Calculated properties

formula & symmetry & case & experiment & method & result \\
\hline
tetragonal BiF$_{4}$Fr$_{2}$H$_{2}$Rb & No. 139 & - & - & r2SCANh & calculated minimum direct band gap 3.421 eV \\
fluorite CeO$_{2}$ & - & - & smallest direct gap = 3.27 eV (cubic fluorite, powder, UV-vis absorption) & LDA+U & calculated minimum direct band gap 2.572 eV \\
Sb3GaP4 & P3m1 & - & - & r2SCAN & calculated minimum direct band gap 0.889 eV \\
trigonal Bi$_{2}$Br$_{9}$Cs$_{3}$ & - & -1.5% biaxial strain in the (0001) plane & unstrained Bi2Br9Cs3 (P-3m1): band gap = 2.5 eV & HSE06 & calculated minimum direct band gap 3.345 eV; strain energy per atom 0.999 meV/atom; mean in-plane normal stress in the tension-positive convention -0.272 GPa \\
ilmenite-type MgGeO3 & R-3 & - & MgGeO3 (Pbca): optical gap = 5.68 eV (polycrystal, 295 K, diffuse reflectance) & r2SCAN+D3(BJ) & calculated minimum direct band gap 5.087 eV \\
InGaN2 & R-3m & at 1.5 GPa & In0.5Ga0.5N (alloy, wurtzite, P63mc): band gap = 1.75 eV (film, 295 K, optical absorption) & MN15-L & calculated minimum direct band gap 1.354 eV \\
rhombohedral CdMg$_{3}$STe$_{3}$ & No. 160 & on the lattice of Mg3ZnSTe3 & - & HSE06 & calculated minimum direct band gap 2.623 eV \\
rhombohedral AlGa$_{3}$N$_{3}$P & No. 160 & +1% biaxial strain in the (0001) plane & - & r2SCAN & calculated minimum direct band gap 0.510 eV \\